compound, space group, case, method, remark, result, expt.
intermetallic Nb4TaMo3, #123, -, PBEsol, -, density of states within about 0.2 eV of the Fermi level 0.812 states/eV per atom; shear modulus (Hill average) 77.37 GPa; Young's modulus (Hill average) 208.0 GPa; elastic constant C11 375.1 GPa; elastic constant C12 143.3 GPa; elastic constant C13 148.6 GPa, -
lead chloride PbCl2, #11, +1% equibiaxial strain in (100), LAK, -, "energy relative to the unstrained cell 0.542 meV/atom; mean in-plane stress, positive in tension 0.311 GPa", -
thorium chloride ThCl4, #141, -, r²SCAN+SOC, -, formation energy -2.51 eV/atom, formation enthalpy = -1186.2 kJ/mol (298 K)
lithium tantalum fluoride LiTaF6, #225, -, HSE06, -, lowest optical phonon at the zone centre (negative if imaginary) 17.47 cm⁻¹, -
rock-salt HfN, -, under uniaxial strain of +1.2% in the [111] direction, LAK, -, volume 11.8 Å³/atom, unstrained HfN (Fm-3m): volume = 11.53 Å³/atom (diffraction)
intermetallic HfZrAu2, #99, -, r²SCAN, -, "density of states within about 0.2 eV of the Fermi level 0.488 states/eV per atom; mean Fermi velocity 4.816 10⁵ m/s; Drude plasma energy (mean over directions) 4.364 eV; Drude plasma energy (in the basal plane) 4.641 eV; Drude plasma energy (along c) 3.748 eV; resistivity times mean free path, ρλ (mean over directions) 14.76 10⁻¹⁶ Ω m²", -
titanium molybdenum zirconium nitride Ti2MoZr6N3, #12, under uniaxial strain of -1% in the [010] direction, HSE06, -, "density of states within about 0.4 eV of the Fermi level 0.523 states/eV per atom; energy relative to the unstrained cell 0.896 meV/atom; uniaxial stress, positive in tension -1.508 GPa", -
zirconium gallium silicide Zr4GaSi, #97, -, PBEsol, -, density of states within about 0.2 eV of the Fermi level 0.753 states/eV per atom; shear modulus (Hill average) 78.01 GPa; Young's modulus (Hill average) 193.5 GPa; elastic constant C11 197.8 GPa; elastic constant C12 84.31 GPa; elastic constant C13 82.30 GPa, -
intermetallic LaGd2In3, #123, -, PET-OMat-S (machine-learned potential), doubtful: it relaxed to a cell whose proportions differ from the given one's by over 8%, bulk modulus 50 GPa, -
palladium nickel germanide PdNiGe, #129, under uniaxial strain of +1% in the [001] direction, HSE06, -, "density of states within about 0.2 eV of the Fermi level 0.134 states/eV per atom; energy relative to the unstrained cell 0.886 meV/atom; uniaxial stress, positive in tension 2.112 GPa", -
B1 AlN, -, -2% equibiaxial strain in (110), AM05, -, calculated band gap 4.28 eV, "unstrained AlN (wurtzite, P63mc): band gap = 6.2 eV (300 K, direct)"
Sc6N3SO2, #12, -, HSE06, -, calculated band gap 0.00 eV, -
copper chromium sulfide Cu2CrS4, #111, -, rVV10, -, formation energy -0.48 eV/atom, -
Pb5Te3SSe, Cm, -, SevenNet-0 (machine-learned potential), without LO-TO splitting, highest zone-center phonon 153 cm-1, -
magnesium zirconium arsenide MgZr3As, #221, -, r²SCAN, -, calculated band gap 0.00 eV, -
BaCdOSe, #186, in the BaCdOS lattice, mBJ, -, calculated band gap 3.16 eV, -
Ti2FeIr2PdAl2, P-4m2, -, r²SCAN+SOC, -, magnetic moment 0.10 μB/atom, -
intermetallic LaFeGa5, #123, -, WC, not the ground state; doubtful, calculated band gap 0.00 eV, -
Cs2K2Mg4Sb3As, #107, -, HSE06, -, volume 33.7 Å³/atom, -
intermetallic LaPtPb3, #107, -, PET-OMAD-S (machine-learned potential), -, volume 28.1 Å³/atom, -
W2Cu, Fmmm, -, PBEsol, -, bulk modulus 262 GPa, -
tin mercury selenide SnHgSe2, #59, -, HSE06, doubtful: it includes the strain energy of another functional's geometry, formation energy -0.22 eV/atom, -
tin zinc telluride SnZnTe2, #160, -, HSE06, -, calculated band gap 0.44 eV, -
Cd2STe, P-4m2, -, PBEsol on HSE06 bands + spin-orbit coupling, doubtful, "electron mobility at 300 K (mean over directions) 654.7 cm²/(V s); electron mobility at 300 K (in the basal plane) 649.6 cm²/(V s); electron mobility at 300 K (along c) 664.9 cm²/(V s); electron mobility at 300 K (along the stress) 649.6 cm²/(V s); electron mobility at 300 K (across the stress, on average) 657.3 cm²/(V s); hole mobility at 300 K (mean over directions) 101.7 cm²/(V s)", -
RbLiGeF6, #149, -, PBEsol+D3(BJ), -, calculated band gap 5.93 eV, -
YNi2GeAs, #107, -, r²SCAN, without LO-TO splitting, highest zone-center phonon 265 cm-1, -
BaSrH3I, #12, -, r²SCAN, without LO-TO splitting, highest zone-center phonon 978 cm-1, -
hafnium zirconium nitride Hf3ZrN2, #38, -, r²SCAN+D3(BJ), -, formation energy -1.40 eV/atom, -
In2Al2N3Sb, #8, -, PET-MAD-S 1.6 (machine-learned potential), without LO-TO splitting, highest zone-center phonon 688 cm-1, -
calcium silver selenide CaAg2Se2, #164, -, r²SCAN, -, volume 23.2 Å³/atom, -
NbW2Au3, P4/mmm, on the lattice of NbW2Ir3, vdW-DF3-opt2, -, calculated band gap 0.00 eV, -
lead zinc selenide Pb3Zn2Se5, #160, -, r²SCAN+rVV10, -, electron effective mass 0.20 m_e, -